## rock-salt indium mononitride
GFN1-xTB (tight binding) results
shear modulus (Hill average): 73.59 GPa
Young's modulus (Hill average): 185.1 GPa
elastic constant C11: 294.6 GPa
elastic constant C12: 43.31 GPa
elastic constant C44: 50.65 GPa
Poisson's ratio (Hill average): 0.257

## CdMnS2 (P3m1)
PBEsol results
remark: not the ground state
volume: 22.9 Å³ per atom

## PbSiGe6 (Amm2), +1.6% uniaxial strain along [010], other dimensions held
PBE results
remark: doubtful: the k-mesh, or the interpolation on it, may be too coarse
density of states within about 0.2 eV of the Fermi level: 0.098 states/eV per atom

## WMo3N4 (P2/m), +2.4% biaxial strain in the (010) plane
r2SCAN results
volume: 10.3 Å³ per atom

## bismuth antimonide (BiSb) (R3m), +3% biaxial strain in the (11-20) plane
PBE results
mean in-plane stress, positive in tension: 1.612 GPa

## CuPd2AuSn2 (P-3m1)
PBE results
formation energy: -0.24 eV per atom

## PtCoOSe (R3m)
PW91 results
mean Fermi velocity: 2.877 10⁵ m/s

## rhombohedral elemental bismuth
PBE results
density: 9.426 g/cm³
mean distance to the nearest neighbour: 3.110 Å
lattice constant a: 4.590 Å
lattice constant c: 12.11 Å
shortest distance from Bi to another atom: 3.110 Å
experiment: density = 9.8 g/cm³ (rhombohedral, 298 K), a = 4.546, c = 11.862 Å (hexagonal axes, 298 K, asymmetric X-ray film method)

## In2GaAlSe6 (P-6m2)
PBEsol results
volume: 24.3 Å³ per atom

## Ti2Sn (P63/mmc)
PBE results
volume: 18.4 Å³ per atom
experiment: volume = 17.81 Å³/atom (diffraction)

## divanadium pentoxide (V2O5) (C2/m), on the lattice of Ta2O5
PBEsol results
remark: doubtful: it relaxed to a cell whose proportions differ from the given one's by over 8%
lowest optical phonon at the zone centre (negative if imaginary): -140.0 cm⁻¹

## Sr2HfSnO6 (I4/m)
PBEsol results
density: 7.051 g/cm³
mean distance to the nearest neighbour: 2.164 Å
lattice constant a: 5.703 Å
lattice constant c: 8.233 Å
mean distance from the Hf site to its 6 nearest neighbours: 2.067 Å

## SnHfO4 (I41/a), on the lattice of SnGeO4
optB88-vdW results
calculated band gap: 3.51 eV

## chromatite (calcium chromate(VI))
PBEsol results
volume: 13.5 Å³ per atom
experiment: volume = 13.89 Å³/atom (diffraction)

## Ti2SiGe (Pmma), -1% biaxial strain in the (010) plane
r2SCAN results
volume: 17.4 Å³ per atom

## WSTe (Pm), +1% biaxial strain in the (001) plane
rev-vdW-DF2 results
volume: 22.2 Å³ per atom

## K4Ag2AsBi (Amm2)
LDA results
hole mass (harmonic mean over directions): 1.452 m_e

## Li2BiNbO6 (Fm-3m)
r2SCAN results
density: 5.291 g/cm³
mean distance to the nearest neighbour: 2.144 Å
lattice constant a: 8.026 Å
mean distance from the Bi site to its 6 nearest neighbours: 2.055 Å

## SnSb2Te4, atomically thin sheet, +2% biaxial strain in its plane
PBE+SOC results
electron affinity: 4.60 eV

## Ba3Au2 (R-3), at 1 GPa
PBEsol results
density of states within about 0.4 eV of the Fermi level: 0.841 states/eV per atom

## MgAg (R-3m)
LAK results
remark: doubtful: it includes the strain energy of another functional's geometry
energy relative to the P3m1 structure: -20.34 meV/atom

## rutile (titanium(IV) oxide), +0.75% biaxial strain in the (001) plane
r2SCAN results
lowest optical phonon at the zone centre (negative if imaginary): 49.36 cm⁻¹

## Ga3AlO6 (R3), +4.5% biaxial strain in the (0001) plane
GFN1-xTB (tight binding) results
energy relative to the unstrained cell: 35.95 meV/atom
mean in-plane stress, positive in tension: 11.64 GPa

## Ta2CrN3 (P-6m2), at 4 GPa
LDA results
lattice constant a: 2.848 Å
lattice constant c: 8.186 Å
density: 13.16 g/cm³
mean distance to the nearest neighbour: 2.118 Å
mean distance from the Ta site to its 6 nearest neighbours: 2.172 Å